ordered CuSn$_{0.5}$Ge$_{0.5}$P$_2$ (I-4) / PBEsol (remark: without LO-TO splitting) / highest phonon wavenumber at q = 0 (without LO–TO splitting): 348 1/cm
AgCdAlTe3 (Cm) / PBEsol+SOC / electron effective mass m*: 0.06 m_0
orthorhombic Mo2MnVPt4 (Cmmm), in the Ta2MnVPt4 lattice / r²SCAN (remark: doubtful) / lowest q = 0 optical phonon frequency ν$_{opt}$ (minus sign if imaginary): 74.87 1/cm
Sn1 Ti1 Zn2 (P4/mmm) / r²SCAN / intrinsic resistivity at 300 K: 9.8 uOhm cm
Mg1 O3 Si1 (C2/m) / rigid-ion Morse (force field) / average volume per atom: 10.2 A^3/atom; vs experimental value: Mg1 O3 Si1 (Pbca): volume 10.40 Å³/atom (diffraction)
YTeF (R-3m) / r²SCAN / formation energy from the elements: -2.85 eV/atom
YAgS2 (C2) / PET-OMat-S+D3(BJ) (machine-learned potential) / G$_{VRH}$: 26.45 GPa / E$_{Hill}$: 70.72 GPa / Voigt-Reuss-Hill Poisson ratio ν$_{VRH}$: 0.337 / longitudinal sound velocity v$_l$ (polycrystalline): 4.611 km/s / shear sound speed (polycrystalline): 2.286 km/s / elastic Debye temperature θ$_D$: 275.1 K
ordered In$_{0.25}$Al$_{0.75}$Sb (I-42m), (100) plane strained biaxially by +1% / PET-OMAD-S (machine-learned potential) / elastic strain energy: 1.284 meV/atom / average in-plane normal stress (+ tensile, − compressive): 0.673 GPa